Calculated properties

hexagonal CdKP (P6₃/mmc, #194)
functional: r2SCAN
remark: doubtful
κL (⊥ c, 300 K): 3.867 W m⁻¹ K⁻¹

hexagonal Ga₂ZnAgTi₂ (P6̄m2, #187), at 12 GPa
functional: PBEsol
lowest zone-centre optic mode frequency (negative when imaginary): 64.62 cm-1

Sr2CaAl3 (P4/mmm)
functional: PBEsol
enthalpy of formation: -0.13 eV atom⁻¹

monoclinic Ag₄Li₄Se₃S (Cm, #8)
functional: r2SCAN
volume: 19.5 A^3/atom

monoclinic V₂MgO₆ (C2/m, #12)
functional: MACE-MPA-0 (machine-learned potential)
volume: 14.3 A^3/atom
measured: volume 11.28 Å³/atom (diffraction)

trigonal ZrHf₃S₈ (P3̄m1, #164)
functional: HSE06+D3(BJ)
enthalpy of formation: -1.88 eV atom⁻¹

orthorhombic GeSi₇ (Amm2, #38)
functional: LDA
volume: 20.0 A^3/atom

AgZrZn2 (P4/mmm)
functional: r2SCAN
volume: 16.9 A^3/atom